Crystal  Symmetry  System  measured  Theory  Remark  Result
(110) In5AlAs3Sb3 surface  Amm2  8.2 Å film  -  LDA  -  work function Φ 4.40 eV
SrPd2Si2  -  thin film exposing the (100) face, about 8 Å thick  -  HISS+SOC  -  work function Φ 3.81 eV
CaScSe2  P4/nmm  -  -  r2SCAN  -  DOS within ~0.2 eV of E_F 0.353 states/eV per atom
CrB-type NbB  -  B-site O (O_B), 1 in 14  -  SevenNet-l3i5 (machine-learned potential)  -  substitutional energy -0.02 eV
Mg2VO3  Immm  neutral V vacancy, 48-atom cell  -  HSE06  doubtful: the result may owe much to the strain of another method's geometry  calculated max. energy gap near E_F 1.149 eV; calculated HOMO-LUMO energy gap ΔE_HL 0.239 eV
Zr10Ga3Bi3  P-62m  neutral Zr vacancy (next to 2 Bi, 3 Ga and 10 Zr), 32-atom cell, from the pure elements  -  r2SCAN  -  formation enthalpy 3.05 eV
HfNb2WN4  P-6m2  -  -  r2SCAN  -  ΔE_f -1.09 eV atom⁻¹
NaAgZn2In2S6  Pm  -  -  PBEsol  -  hole effective mass (harmonic mean over directions) 0.482 m₀; G_VRH 17.45 GPa; E_VRH 47.52 GPa; highest zone-center phonon frequency of the computed cell 362.5 cm⁻¹; Poisson's ratio (Hill) 0.362; polycrystalline P-wave velocity 4.422 km/s
(11-20) Ba2Pd6GeAs surface  R-3m  10.0 Å film  -  HSE06  doubtful: it includes the strain energy of another functional's geometry  γ_surf 0.83 J m⁻²
(010) Mg2GeO4 surface  Pbam  9.0 Å film  -  MACE-MPA-0 (machine-learned potential)  -  γ_surf 1.17 J m⁻²
Zr3TiPt4Pd8  I4/mmm  -  -  PBEsol  -  G_VRH 103.7 GPa; E_VRH 268.4 GPa; highest zone-center phonon frequency of the computed cell 209.4 cm⁻¹; energy relative to the composition-weighted average of ZrPtPd2 and TiPtPd2 in their P4/mmm forms 2.987 meV/atom; Poisson's ratio (Hill) 0.294; polycrystalline P-wave velocity 5.204 km/s
BiInS3  Pnma  -  BiInS3 (Pnma): band gap 1.3 eV (film, 500 nm, optical absorption)  HISS  -  calculated lowest direct band-gap energy E_dir 2.846 eV
Cs2CdPbO4  P2/m  -  -  MACE-MPA-0 (machine-learned potential)  -  G_VRH 29.72 GPa; E_VRH 78.00 GPa; highest zone-center phonon frequency of the computed cell 443.4 cm⁻¹; Poisson's ratio (Hill) 0.312; polycrystalline P-wave velocity 3.889 km/s; transverse acoustic velocity v_T in polycrystalline form 2.032 km/s
Y8PTe4Se3  R-3m  -  -  r2SCAN  -  DOS within ~0.4 eV of E_F 0.394 states/eV per atom
Hf3TiTe8  -  As substituting for Te (next to 3 Hf) in a sheet, 1 in 24  -  HSE06  -  calculated HOMO-LUMO energy gap ΔE_HL 0.000 eV
ordered Sn0.1875Si0.8125  Cm  -  -  HSE06  -  calculated max. energy gap near E_F 0.455 eV; calculated HOMO-LUMO energy gap ΔE_HL 0.455 eV